Calculated properties

Q: What does r2SCAN give for Mg2STe (space group R3m) (+4.5% biaxial strain in the (0001) plane)?
A: The lattice constant a is 4.461 Å, the lattice constant c is 20.45 Å, the density is 2.943 g/cm³, the mean distance to the nearest neighbour is 2.572 Å, the shortest distance from Te to its first shell of neighbours is 2.766 Å and the longest distance from Te to its first shell of neighbours is 2.793 Å.

Task: estimate the HSE06 result for Ga₂InP₂Sb (space group Cm).
Answer: lattice constant a 13.59 Å, lattice constant b 4.117 Å, lattice constant c 5.848 Å, density 4.909 g/cm³, mean distance to the nearest neighbour 2.443 Å and mean distance from In to its 4 nearest neighbours 2.618 Å

Q: What does HSE06 give for potassium lutetium sulfide (KLuS₂) (space group P-3m1)?
A: The lattice constant a is 3.938 Å, the lattice constant c is 7.531 Å, the density is 4.567 g/cm³, the mean distance to the nearest neighbour is 2.842 Å and the mean distance from S to its 3 nearest neighbours is 2.715 Å.

Task: estimate the r2SCAN result for GaYSr (space group I4/mmm).
Answer: lattice constant a 5.065 Å, lattice constant c 15.07 Å, density 4.232 g/cm³ and mean distance to the nearest neighbour 3.053 Å

Q: What does r2SCAN give for Cu₇Pd (space group Fm-3m)?
A: The lattice constant a is 7.258 Å, the density is 9.577 g/cm³ and the mean distance to the nearest neighbour is 2.566 Å.

Task: estimate the r2SCAN result for FeGeN2 (space group P63/mmc).
Answer: lattice constant a 2.821 Å, lattice constant c 11.80 Å, density 6.389 g/cm³ and mean distance to the nearest neighbour 1.919 Å

Task: estimate the r2SCAN result for In₃AgLa₂ (space group Cm).
Answer: lattice constant a 11.44 Å, lattice constant b 4.974 Å, lattice constant c 7.913 Å, density 7.370 g/cm³, mean distance to the nearest neighbour 3.014 Å and β of the conventional cell 133.1 °

Task: estimate the r2SCAN result for TiTaGaC (space group P-3m1) (+1.5% biaxial strain in the (0001) plane).
Answer: lattice constant a 3.132 Å, lattice constant c 13.34 Å, density 9.096 g/cm³, mean distance to the nearest neighbour 2.317 Å, shortest distance from Ta to its first shell of neighbours 2.180 Å and longest distance from Ta to its first shell of neighbours 2.180 Å

Q: What does r2SCAN give for B2 ruthenium monoaluminide?
A: The lattice constant a is 2.982 Å, the density is 8.015 g/cm³, the mean distance to the nearest neighbour is 2.583 Å and the mean distance from Al to its 8 nearest neighbours is 2.583 Å.
In experiments on it, a = 2.992 Å (diffraction) and the density is 7.87 g/cm³ (CsCl type (B2), theoretical density).

Q: What does r2SCAN give for Sn₂AuSb (space group R3m)?
A: The lattice constant a is 4.224 Å, the lattice constant c is 20.55 Å, the density is 8.724 g/cm³ and the mean distance to the nearest neighbour is 2.903 Å.

Task: estimate the r2SCAN result for scandium orthovanadate (ScVO₄) (space group P2/c) (P = 6 GPa).
Answer: lattice constant a 4.720 Å, lattice constant b 5.130 Å, lattice constant c 4.923 Å, density 4.493 g/cm³, mean distance to the nearest neighbour 1.819 Å and shortest distance from O to its first shell of neighbours 1.702 Å
As measured, ScVO4 (I41/amd) at ambient pressure has a density of 3600 kg/m³.

Q: What does r2SCAN give for SnGe₅S₂Te₄ (space group Cm) (-1% [100] uniaxial strain)?
A: The lattice constant a is 18.73 Å, the lattice constant b is 4.104 Å, the lattice constant c is 8.714 Å, the density is 5.500 g/cm³, the mean distance to the nearest neighbour is 2.692 Å and the shortest distance from Te to its first shell of neighbours is 2.767 Å.